Computed values

PBE+D3(BJ) run on Cd2HgBr3I3 (I-4m2), pressurized to 1 GPa finished: V/N = 31.8 A^3/atom
r2SCAN meta-GGA run on SrZn2P2 (P-3m1) finished: computed bandgap = 1.09 eV; vs observed: band gap = 1.7 eV (powder, diffuse reflectance)
rSCAN run on Pb3Hf2SnO9 (P4mm) (remark: doubtful: it includes the strain energy of another functional's geometry) finished: E_f = -2.45 eV per atom
PET-OMat-S (machine-learned potential) run on TaNb3C2N2 (I4/mmm), -1.5% (001) biaxial strain, out-of-plane dimension fixed finished: elastic strain energy = 12.79 meV atom⁻¹, mean biaxial stress (tension positive) = -12.83 GPa